First-principles data

| formula | space group | case | method | formation energy [eV/atom] | measured |
|---|---|---|---|---|---|
| Nb2Co3Si | P63/mmc | - | DFT (r2SCAN) | -0.35 | - |
| ScGa7Nb8O32 | Cm | - | r²SCANh | -2.68 | - |
| Nb3GaC2 | P6_3/mmc | - | DFT (r2SCAN) | -0.64 | - |
| BaAg2SnS4 | I-42m | - | r²SCAN+rVV10 | -0.93 | - |
| YPt2Sn | P6_3/mmc | - | DFT (r2SCAN) | -1.08 | - |
| Ac4Ir2NCl | R-3m | no spin | r²SCAN+D4 | -1.08 | - |
| Hg15Cd16RhO16Se16 | P1 | - | DFT (r2SCAN) | -0.62 | - |
| Zr2Ni2Si3 | Cmcm | - | DFT (r2SCAN) | -0.83 | - |
| Sn2GeF8 | C2/m | - | r²SCAN+rVV10 | -2.56 | - |
| Gd3Ni6Ga2 | Im-3m | - | DFT (r2SCAN) | -0.48 | - |
| Li5Ti7O16 | Pnnm | - | DFT (r2SCAN) | -3.08 | - |
| SrPd2Zn3 | P6/mmm | - | DFT (r2SCAN) | -0.56 | - |
| Y3Te2 | Pnma | - | DFT (r2SCAN) | -1.25 | - |
| K3Ta2O7 | I4/mmm | - | DFT (r2SCAN) | -2.60 | - |
| MgIn2N2 | P6_3/mmc | - | r²SCAN+rVV10 | -0.41 | - |
| Pt6Cu5In | P2/m | - | DFT (r2SCAN) | -0.25 | - |
| Sr7YBi16O48 | P-31m | - | hybrid DFT (HSE06) | -1.33 | - |
| Pt15Sc16GeO56 | R-3m | - | DFT (r2SCAN) | -2.19 | - |
| GaPO4 | C2221 | - | DFT (r2SCAN) | -2.31 | GaPO4 (trigonal, P3121): formation enthalpy = -1413 kJ/mol |
| Ti5Te | C2/m | - | DFT (r2SCAN) | -0.24 | - |
| L21 ScCo2Ge | - | - | DFT (r2SCAN) | -0.41 | - |
| NaAg4Zn7In4Te16 | I-4 | - | HSEsol | -0.45 | - |
| ZrNb2Fe9 | R-3m | - | DFT (r2SCAN) | -0.04 | - |
| Li4Co3Mn(PO4)4 | Pm | - | r²SCAN+U | -2.34 | - |
| Sn2As2Te5 | P-3m1 | - | optB86b-vdW | -0.12 | - |
| CaAg2Bi2 | P4/nmm | - | DFT (r2SCAN) | -0.27 | - |
| Ca2Mg(CO3)3 | P31c | - | r²SCAN+rVV10 | -2.40 | - |
| Y4TiN5 | I4 | - | r²SCANh | -1.87 | - |
| Ba2InO4 | I4/mmm | - | r²SCAN+rVV10 | -2.35 | - |
| Ca2ZnN2 | I4/mmm | - | HSEsol | -0.76 | formation enthalpy = -378.9 kJ/mol (powder, high-temperature oxide melt drop solution calorimetry) |
| Ca7Zr4VO16 | Cm | - | DFT (r2SCAN) | -3.38 | - |
| Ta2Fe3Ga | P63/mmc | - | DFT (r2SCAN) | -0.21 | - |